Task: estimate the r2SCAN meta-GGA result for ScMn2C2 (Fddd) (remark: metallic, and in good metals electrons carry most of the heat).
Answer: bulk over shear modulus 2.53, longitudinal sound speed 7.53 km/s, transverse sound speed 3.83 km/s, mean sound speed 4.29 km/s, Debye temperature 579 K and minimum lattice thermal conductivity 1.7 W/(m K)

Task: estimate the r2SCAN meta-GGA result for Ti$_6$Sn$_2$P (P$\bar{6}$2m, #189) (remark: metallic, and in good metals electrons carry most of the heat).
Answer: bulk over shear modulus 2.24, longitudinal sound speed 5.89 km/s, transverse sound speed 3.11 km/s, mean sound speed 3.48 km/s, Debye temperature 399 K and minimum lattice thermal conductivity 1.0 W/(m K)

Q: What does r2SCAN+rVV10 give for SeF$_4$ (P2$_1$2$_1$2$_1$, #19)?
A: The bulk over shear modulus is 3.50, the longitudinal sound speed is 2.29 km/s, the transverse sound speed is 1.04 km/s, the mean sound speed is 1.17 km/s, the Debye temperature is 143 K and the minimum lattice thermal conductivity is 0.41 W/(m K).

Q: What does r2SCAN meta-GGA give for Sr$_2$Pd$_3$PtSi$_4$ (P$\bar{4}$m2, #115) (remark: metallic, and in good metals electrons carry most of the heat)?
A: The bulk over shear modulus is 2.37, the longitudinal sound speed is 4.72 km/s, the transverse sound speed is 2.45 km/s, the mean sound speed is 2.74 km/s, the Debye temperature is 309 K and the minimum lattice thermal conductivity is 0.77 W/(m K).

Q: What does r2SCAN meta-GGA give for Sc6Si2AsSe3 (C2/m) (remark: metallic, and in good metals electrons carry most of the heat)?
A: The bulk over shear modulus is 1.50, the longitudinal sound speed is 6.07 km/s, the transverse sound speed is 3.61 km/s, the mean sound speed is 3.99 km/s, the Debye temperature is 434 K and the minimum lattice thermal conductivity is 0.98 W/(m K).

Q: What does r2SCAN meta-GGA give for LiCaAs (Pnma, #62)?
A: The bulk over shear modulus is 1.25, the longitudinal sound speed is 5.35 km/s, the transverse sound speed is 3.33 km/s, the mean sound speed is 3.67 km/s, the Debye temperature is 399 K and the minimum lattice thermal conductivity is 0.89 W/(m K).

Task: estimate the r2SCAN meta-GGA result for LiYb$_2$Cl$_5$ (C2/c, #15).
Answer: bulk over shear modulus 2.26, longitudinal sound speed 3.54 km/s, transverse sound speed 1.87 km/s, mean sound speed 2.09 km/s, Debye temperature 223 K and minimum lattice thermal conductivity 0.52 W/(m K)

Task: estimate the r2SCAN meta-GGA result for ScRhIrZn (Pmmm) (remark: metallic, and in good metals electrons carry most of the heat).
Answer: bulk over shear modulus 2.48, longitudinal sound speed 4.98 km/s, transverse sound speed 2.55 km/s, mean sound speed 2.86 km/s, Debye temperature 346 K and minimum lattice thermal conductivity 0.93 W/(m K)

Q: What does r2SCAN+rVV10 give for YCo (R-3m) (remark: metallic, and in good metals electrons carry most of the heat)?
A: The bulk over shear modulus is 2.30, the longitudinal sound speed is 4.25 km/s, the transverse sound speed is 2.23 km/s, the mean sound speed is 2.49 km/s, the Debye temperature is 263 K and the minimum lattice thermal conductivity is 0.61 W/(m K).

Task: estimate the r2SCAN meta-GGA result for Al2O3 (C2/c).
Answer: bulk over shear modulus 1.75, longitudinal sound speed 10.2 km/s, transverse sound speed 5.78 km/s, mean sound speed 6.43 km/s, Debye temperature 914 K and minimum lattice thermal conductivity 2.8 W/(m K)
Experimentally, Al2O3 (R-3c) has a longitudinal speed of sound of 10.85 km/s (Voigt-Reuss-Hill average of measured elastic constants) and a Debye temperature of 1035 K (calorimetric, low-temperature heat capacity). Experimentally, Al2O3 (phase not stated) has a transverse speed of sound of 6.373 km/s (polycrystal, 298 K, ultrasonic).

Task: estimate the r2SCAN meta-GGA result for LiBa$_2$Fe$_2$N$_3$ (C2/c, #15).
Answer: bulk over shear modulus 2.18, longitudinal sound speed 4.59 km/s, transverse sound speed 2.45 km/s, mean sound speed 2.73 km/s, Debye temperature 316 K and minimum lattice thermal conductivity 0.79 W/(m K)

Task: estimate the r2SCAN meta-GGA result for EuHfSi$_2$O$_7$ (C2, #5).
Answer: bulk over shear modulus 2.20, longitudinal sound speed 6.28 km/s, transverse sound speed 3.34 km/s, mean sound speed 3.74 km/s, Debye temperature 476 K and minimum lattice thermal conductivity 1.3 W/(m K)

Q: What does r2SCAN meta-GGA give for SrLaSn$_6$ (P4/mmm, #123) (remark: metallic, and in good metals electrons carry most of the heat)?
A: The bulk over shear modulus is 1.87, the longitudinal sound speed is 3.58 km/s, the transverse sound speed is 2.00 km/s, the mean sound speed is 2.23 km/s, the Debye temperature is 218 K and the minimum lattice thermal conductivity is 0.46 W/(m K).

Task: estimate the r2SCAN meta-GGA result for Hf4SnC2S (P-6m2) (remark: metallic, and in good metals electrons carry most of the heat).
Answer: bulk over shear modulus 1.48, longitudinal sound speed 5.16 km/s, transverse sound speed 3.08 km/s, mean sound speed 3.41 km/s, Debye temperature 402 K and minimum lattice thermal conductivity 0.99 W/(m K)

Q: What does r2SCAN+rVV10 give for Y6GeTe3Se2 (C2/m) (remark: metallic, and in good metals electrons carry most of the heat)?
A: The bulk over shear modulus is 1.68, the longitudinal sound speed is 4.66 km/s, the transverse sound speed is 2.68 km/s, the mean sound speed is 2.98 km/s, the Debye temperature is 297 K and the minimum lattice thermal conductivity is 0.63 W/(m K).

Task: estimate the r2SCAN meta-GGA result for Tm2Os3Ga10 (P4/mbm) (remark: metallic, and in good metals electrons carry most of the heat).
Answer: bulk over shear modulus 1.64, longitudinal sound speed 4.90 km/s, transverse sound speed 2.84 km/s, mean sound speed 3.15 km/s, Debye temperature 370 K and minimum lattice thermal conductivity 0.91 W/(m K)